- AuCu$_{6}$ (space group R$\bar{3}$m), -1.5% uniaxial strain along [0001], other dimensions held: PET-OMat-S (machine-learned potential) elastic strain energy 2.036 meV/atom, tension-positive uniaxial stress -3.422 GPa
- Hf$_{3}$BC$_{2}$ (space group I4/mmm), at 12 GPa: rSCAN electronic density of states near the Fermi level (within about 0.2 eV) 0.245 states/eV per atom
- MoP (space group P6$_{3}$/mmc), started as NiAs type: DFT-LDA electronic density of states near the Fermi level (within about 0.4 eV) 0.416 states/eV per atom
- ordered Ge$_{0.1}$Si$_{0.9}$ (space group R3m), -1.5% biaxial strain in the (0001) plane: DFT-LDA (remark: doubtful: the gap is so narrow that the bands may be inverted) hole effective mass m$_{h}$* harmonically averaged over directions 0.213 m₀
- NaFeMnO4 (space group Imma), -1.5% uniaxial strain along [001]: PET-OMat-S (machine-learned potential) V/N 11.6 Å^3/atom
- Cs4NiAs2Cl12 (space group R-3m): GGA-PBEsol total magnetic moment per atom 0.11 μB/atom
- β-Zn2V2O7 (space group C2/m), at 1.5 GPa: CHGNet 0.3.0+D3(BJ) (machine-learned potential) V/N 12.1 Å^3/atom; vs measured: Zn2V2O7 (C2/m) at ambient pressure: volume = 12.71 Å³/atom (diffraction)
- ordered AuI$_{0.5}$Br$_{0.5}$ (space group I4$_{1}$md): SevenNet-0+D3(BJ) (machine-learned potential) V/N 31.0 Å^3/atom
- HfTi3O8 (space group C2/m), -1.5% uniaxial strain along [010]: GGA-PBEsol unit cell dimension a 9.313 angstrom, unit-cell parameter b 5.938 angstrom, unit cell dimension c 4.679 angstrom, crystallographic density D$_{x}$ 5.777 g cm⁻³, mean nearest-neighbor separation 1.948 angstrom, minimum first-shell coordination distance d$_{min}$ of Hf 2.045 angstrom
- ordered AlSe$_{0.5}$S$_{0.5}$ (space group R3m): PBE+D3 hole effective mass m$_{h}$* harmonically averaged over directions 0.541 m₀, G$_{Hill}$ 19.43 GPa, E$_{Hill}$ 48.64 GPa, elastic tensor component C$_{11}$ 101.8 GPa, elastic tensor component C$_{12}$ 25.86 GPa
- ordered Hf$_{0.25}$Ti$_{0.5}$Zr$_{0.25}$O$_{2}$ (space group Pmm2): PW91 calculated band gap 2.10 eV
- 4H-SiC, +1.6% uniaxial strain along [1-100]: CHGNet 0.3.0 (machine-learned potential) V/N 10.5 Å^3/atom; vs measured: unstrained SiC (R3m): volume = 10.36 Å³/atom (diffraction)
- Fe3Co2Ni (space group P4/mmm), -3% biaxial strain in the (001) plane: GGA-PBE total magnetic moment per atom 2.08 μB/atom
- Ba4SrO5 (space group I4/mmm): SevenNet-0 (machine-learned potential) bulk modulus B 66 GPa
- ZrWGe$_{2}$Si$_{2}$ (space group C2): GGA-PBEsol E$_{f}$ -0.35 eV per atom
- MgB2H8, sheet: GGA-PBEsol out-of-plane distance between the outermost atoms 5.660 angstrom, unit cell dimension a 4.454 angstrom, B-site bond length averaged over the 4 nearest neighbours 1.222 angstrom
- RbVFeO$_{6}$ (space group Imma): DFT-LDA calculated band gap 0.00 eV
- ζ′-Ag$_{2}$Ga: GGA-PBE V/N 17.4 Å^3/atom
- CoPd (space group R-3m), at 3 GPa: GGA-PBEsol V/N 12.6 Å^3/atom
- Sr$_{2}$ScNbO$_{6}$ (space group Pmm2): GGA-PBE V/N 13.7 Å^3/atom
- ordered PdIrGe$_{0.5}$Si$_{0.5}$ (space group P$\bar{6}$m2): GGA-PBEsol electronic density of states near the Fermi level (within about 0.2 eV) 0.504 states/eV per atom
- In$_{2}$AlAs$_{3}$ (space group I$\bar{4}$m2), -3.6% biaxial strain in the (110) plane, other dimensions held: GGA-PBE mean nearest-neighbor separation 2.524 angstrom, minimum first-shell coordination distance d$_{min}$ of In 2.594 angstrom, longest In–neighbour distance in the first coordination sphere 2.604 angstrom
- HfSSe (space group P3m1): optB88-vdW (remark: without LO-TO splitting) ω$_{max}$(Γ) 299 cm⁻¹
- LiLaZrTiO$_{6}$ (space group P2/m): MACE-MPA-0 (machine-learned potential) bulk modulus B 164 GPa